First-principles data

crystal  space group  case  method  result  observed
K2MgO2  Ibam, #72  -  DFT (r2SCAN)  net magnetization 0.00 μB per atom  -
NaLa2Al3Hf2O12  I41/acd, #142  -  hybrid DFT (HSE06)  cell volume per atom 12.8 Å³ per atom  -
MgCrO4  Cmcm  -  hybrid DFT (HSE06)  calculated Eg 3.92 eV  -
ferroelectric perovskite CdTiO3  Pna21, #33  -  DFT (r2SCAN)  enthalpy of formation -2.52 eV/atom  CdTiO3 (R-3): formation enthalpy -1231 kJ/mol, or -2.551 eV/atom (298 K, Barin's thermochemical tables)
K8Mg7InOF23  P4mm  -  r2SCAN+rVV10  crystallographic density Dx 3.42 g/cm3; E_compound − E_competing phases 37 meV atom⁻¹; atomization energy per atom 4.61 eV/atom  -
BaSO4  Pnma, #62  neutral O-site vacancy  DFT (r2SCAN)  change in total cell magnetization due to one vacancy 0.00 Bohr magnetons  -
YFeSi  Pnma, #62  -  DFT (r2SCAN)  bulk modulus K 93 GPa  -
Mg15ZnO16  F-43m, #216  -  r2SCAN0  crystallographic density Dx 3.87 g/cm3; E_compound − E_competing phases 726 meV atom⁻¹  -